Task: estimate the r2SCANh result for α-MnNaO2 (space group C2/m, #12).
Answer: mean atomic volume 10.7 Å^3/atom
Measurements on MnNaO2 (C2/m) find a volume of 10.70 Å³/atom (diffraction).

Task: estimate the DFT (PBE) result for CaTiF6 (space group Fm-3m).
Answer: mean atomic volume 18.0 Å^3/atom
Experiment gives CaTiF6 (R-3m) a volume of 16.99 Å³/atom (diffraction).

Q: What does DFT (r2SCAN) give for Mn2ZnGeN4 (space group I-42m, #121)?
A: The mean atomic volume is 11.6 Å^3/atom.

Task: estimate the DFT (r2SCAN) result for Tl3Al2F9 (space group P-3m1).
Answer: mean atomic volume 15.0 Å^3/atom